[HSE] hexagonal Ti4ZnC2S [P-6m2]: theoretical E_gap = 0.0 eV
[PET-MAD-S 1.6 (machine-learned potential)] tetragonal ZrGa2Ge [P4/mmm] (remark: doubtful: it relaxed to a cell whose proportions differ from the given one's by over 8%): cell volume per atom = 18 Å³/atom
[PET-OMat-S (machine-learned potential)] orthorhombic Nb3Pb [Cmcm]: cell volume per atom = 20 Å³/atom; vs experimental value: Nb3Pb (Pm-3n): volume = 18.30 Å³/atom (diffraction)
[GGA-PBEsol] tetragonal AuInSb [P4/nmm] (remark: without LO-TO splitting): ω_max(Γ) = 140 cm⁻¹
[r²SCAN] HgCrF6 [R-3]: enthalpy of formation = -2.3 eV atom⁻¹
[GAM] cubic Ra2YMoO6 [Fm-3m], ε_biax = +1.5% in the (001) plane: near-Fermi-level density of states (DOS, window half-width ≈ 0.2 eV) = 0.475 states/eV per atom, energy relative to the unstrained structure = 4.811 meV per atom, half-trace of the in-plane stress tensor (compression negative) = 3.488 GPa
[r²SCAN+D3(BJ)] orthorhombic BTe [Fmm2] (remark: without LO-TO splitting): ω_max(Γ) = 947 cm⁻¹
[rVV10] Hg3Bi2I2 [P-1] (remark: doubtful: it relaxed to a cell whose proportions differ from the given one's by over 8%): near-Fermi-level density of states (DOS, window half-width ≈ 0.2 eV) = 0.074 states/eV per atom, arithmetic mean of the Voigt and Reuss shear moduli = 5.83 GPa, E_VRH = 15.94 GPa, polycrystalline Poisson's ratio ν (Hill average) = 0.366
[HSE] trigonal K6O2Te [P-31m]: ρ = 2.094 g cm⁻³, mean nearest-neighbor separation = 2.707 Å, a-axis lattice constant = 7.037 Å, c-axis length = 7.290 Å, mean distance between the tellurium site and the 6 closest atoms = 3.540 Å
[GGA-PBEsol] AsPO4 [Cmcm]: average ε_∞ = 3.817, mean long-wavelength refractive index = 1.954
[evGW0@r²SCAN] In3AlO6 [P-6m2], -0.8% uniaxial strain along [11-20]: theoretical E_gap = 2.9 eV
[r²SCAN] tetragonal SrGaN [P4/nmm]: cell volume per atom = 19 Å³/atom
[GGA-PBEsol] InPO4 [I-4]: m_e* = 0.62 mₑ
[mBEEF] HfSnSe2Te2 [C2/m], +2% biaxial strain in the (100) plane: theoretical E_gap = 0.0 eV
[r²SCAN] tetragonal Cs2GeCl2Br2 [I4/mmm]: cell volume per atom = 36 Å³/atom
[PET-OMAD-S (machine-learned potential)] cubic Rb3SbSe4 [I-43m]: bulk modulus = 13 GPa
[HSE06+D3(BJ)] BiSbTe [C2/m], at 1 GPa: theoretical E_gap = 0.0 eV
[GGA-PBEsol] Rb2TiCl4Br2 [I4/mmm], +2.4% biaxial strain in the (001) plane: theoretical minimum direct band gap = 1.718 eV
[HSE] hexagonal Zr2CuZn6 [P6/mmm], in the unit cell of Zr2AgZn6: theoretical E_gap = 0.0 eV
[revTPSS] AgCuAl2 [R3m] (remark: doubtful): average band velocity magnitude at E_F = 7.561 10⁵ m/s
[r²SCAN] trigonal Cd4Zn2Se5Te [P3m1]: a-axis lattice constant = 4.262 Å, c-axis length = 21.19 Å, ρ = 5.494 g cm⁻³, mean nearest-neighbor separation = 2.595 Å, minimum distance from Se to its nearest neighbors = 2.462 Å, maximum distance from Se to its first-shell neighbors = 2.656 Å
[HSE] tetragonal WPtCu [P4/nmm]: cell volume per atom = 14 Å³/atom
[GGA-PBEsol] tetragonal NbIn2 [P4/mmm]: C13 = 55.16 GPa, C33 = 232.2 GPa, C44 = 37.26 GPa, Drude plasma energy ħω_p averaged over directions = 4.206 eV, in-plane Drude plasma frequency = 4.887 eV, unscreened plasma frequency along c = 2.305 eV
[r²SCAN] ScRhTe [F-43m], +1.5% biaxial strain in the (001) plane: theoretical E_gap = 0.7 eV